Calculated properties

Q: What does TM give for rock-salt GaN in Fm-3m (-3% biaxial strain in the (111) plane)?
A: The mean atomic volume is 9.1 Å^3/atom.
In the lab, unstrained GaN (P63mc) shows a volume of 11.52 Å³/atom (diffraction).